Simulation summary

Compound & Space group & System & Method & Calculated Eg [eV] & lab value \\
\hline
8H-ZnS & P63mc & - & PBE+D3(BJ) & 2.23 & band gap = 3.83 eV (8H) \\
trigonal Ag2 Ge1 Ni1 & P3m1 & at 5 GPa & DFT-PBE & 0.00 & - \\
Janus SnSSe & P3m1 & - & rev-vdW-DF2 & 0.69 & SnSSe (alloy, P-3m1): band gap = 1.59 eV (nanostructure, diffuse reflectance) \\
orthorhombic As1 In6 P5 & C222 & -0.8% biaxial strain in the (001) plane & DFT-r2SCAN & 0.87 & - \\
tetragonal barium dicarbide (BaC2) & I4/mmm & on the lattice of SrC2 & DFT-PBEsol & 0.31 & - \\
dithallium oxide (Tl2O) & - & two-dimensional structure & HSE06@PBE & 1.48 & - \\
hexagonal Ge3 Hf3 N8 & P-6 & -2% biaxial strain in the (0001) plane & HSE06@PBE & 2.81 & - \\
Al2PAs & P3m1 & +3% biaxial strain in the (0001) plane & GW (G₀W₀@PBE) & 2.05 & - \\
Sc4Ga3BN8 & Pm & - & DFT (LDA) & 1.91 & - \\
SnCdS2 & Pm & on the lattice of SnZnS2 & DFT (LDA) & 0.00 & - \\
monoclinic Cd1 O4 Sn3 & C2/m & - & rev-vdW-DF2 & 0.51 & - \\
monoclinic Ge3 S2 Se2 Sn1 & Pm & +1.2% uniaxial strain along [010] & PBEsol0 & 1.96 & - \\
LuAgTe2 & I4/mcm & - & vdW-DF-C09 & 0.00 & - \\
rhombohedral Co1 Mo2 Ru1 Ta4 & R-3m & - & DFT-PBEsol & 0.00 & - \\
cubic Ca1 Fe4 Hf1 & F-43m & - & DFT-PBE & 0.00 & - \\
tetragonal Co2 Eu1 Si2 & I4/mmm & -3% biaxial strain in the (001) plane, other dimensions held & LDA (VWN) & 0.00 & unstrained Co2 Eu1 Si2 (I4/mmm): band gap = 0 eV (a metal, no gap) \\